DFT results

At the DFT (PBE) level, cubic LiIn (Pm-3m) shows a polycrystalline shear modulus in the Voigt-Reuss-Hill approximation of 21.25 GPa, a Young's modulus (Voigt–Reuss–Hill average) of 52.04 GPa, an elastic stiffness coefficient c11 of 42.95 GPa, an elastic stiffness coefficient c12 of 25.72 GPa, an elastic stiffness coefficient c44 of 38.27 GPa and a Poisson's ratio from the Hill-averaged bulk and shear moduli of 0.224.
At the DFT (PBEsol) level, orthorhombic Nb2WTiO8 (Pmmm) shows a ρ_calc of 6.720 g/cm^3, an average nearest-neighbor distance of 1.995 angstrom, a cell parameter a of 2.874 angstrom, a lattice parameter b of 6.797 angstrom, a unit-cell parameter c of 6.899 angstrom and an average nearest-neighbor distance at the 6-coordinate Ti site of 2.010 angstrom.
According to DFT (PBEsol), cubic HfW2 (Fd-3m) (lattice parameters set to HfV2 values) has a computed bandgap energy of 0.00 eV.
According to r2SCAN meta-GGA, orthorhombic KV2F7 (Cmmm) has a maximum site-projected spin moment of 1.870 Bohr magnetons.
At the HSE06 hybrid DFT level, tetragonal Sr2TiSnO6 (P4/mmm) shows a computed bandgap energy of 3.29 eV.
According to PW91, monoclinic TiTa2NbN4 (P2/m) has an electronic DOS in a window of about ±0.2 eV centered on the Fermi energy of 0.434 states/eV per atom.
According to DFT (PBEsol), cubic cesium lead triiodide (Pm-3m) has an atomic volume of 48.6 Å³/atom. As measured, CsPbI3 (Pnma) has a volume of 44.39 Å³/atom (293 K, diffraction).
At the DFT-LDA level, tetragonal cerium dioxide (P4_2/mnm) shows a total energy with respect to the anatase phase of -39.26 meV atom⁻¹.
At the r2SCAN meta-GGA level, orthorhombic ordered Ga0.5Al0.5N (Pmc2_1) shows an electron band mass of 0.26 m0.
According to DFT (PBEsol), trigonal Cd5HgS6 (P3m1) (lattice parameters set to Cd5HgSe6 values) has an average nearest-neighbor distance of 2.634 angstrom and an average nearest-neighbor distance at the 4-coordinate S site of 2.638 angstrom.
At the Stillinger-Weber (force field) level, monoclinic CdZnSeTe (Pm) ((001) in-plane biaxial strain of -2%) shows an E(ε) − E(0) of 7.131 meV atom⁻¹ and a mean biaxial stress (tension positive) of -2.098 GPa.
At the EAM (force field) level, orthorhombic Ta2W3 (Fmmm) (+1% uniaxial deformation along [100]) shows an atomic volume of 16.7 Å³/atom.
At the DFT (PBE) level, monoclinic In2GaAlN4 (Cm) shows a cell parameter a of 12.37 angstrom, a lattice parameter b of 3.363 angstrom, a unit-cell parameter c of 5.870 angstrom, a ρ_calc of 5.875 g/cm^3, an average nearest-neighbor distance of 1.991 angstrom and a β (conventional cell) of 117.7 degrees.
At the DFT-LDA level, monoclinic Ge5C7 (Cm) (pressure: 6 GPa) shows an electronic DOS in a window of about ±0.4 eV centered on the Fermi energy of 0.141 states/eV per atom.
According to DFT (PBEsol), cubic InAlO3 (Pm-3m) has a B0 of 196 GPa.
At the PET-OMat-S (machine-learned potential) level, tetragonal ordered Ta0.5Nb0.5C (P4/mmm) (pressure: 10 GPa) shows an atomic volume of 11.0 Å³/atom.